Calculations on an arsenic-for-tellurium substitution in 1T-platinum ditelluride (1 in 18) with PBE+D3(BJ) yield a lattice constant a of 4.034 Å, a lattice constant c of 5.060 Å, a mean distance from the doped site to its 3 nearest neighbours of 2.577 Å and a change in volume per atom of -1.183 %.
Calculations on the Bi1 Na1 S1 Se1(100) surface (Pmn2₁) (4.2 Å film) with PBE yield an ionization potential of 4.4 eV.
Calculations on the (100) surface of rutile VO2 (P42/mnm) (6.8 Å film) with LDA yield a work function of 5.9 eV. In the lab, VO2 (P21/c) shows a work function of 4.81 eV.
Calculations on a bismuth-for-tin substitution (site 2 of 2) in Hf1 O8 Sn3 (P2/m) (1 in 6) with LDA (remark: doubtful: it includes the strain energy of another functional's geometry) yield a substitution energy of 2.8 eV.
With PBEsol, we obtain for C5 Nb3 W3 (Cm) a density of states within about 0.4 eV of the Fermi level of 0.403 states/eV per atom.
Calculations on the gallium mononitride(10-10) surface (5.6 Å film) with PBE yield a theoretical smallest direct gap of 1.930 eV. In the lab, bulk GaN (wurtzite, P63mc) shows a band gap of 3.5 eV.
With LDA, we obtain for the ordered NiGe₀.₅Si₀.₅(001) surface (P2₁/m) (11.5 Å film) a work function of 4.5 eV.
Calculations on a sheet of InSe (R3m) (2 layers) with HSE06@PBE yield an ionization potential of 6.0 eV.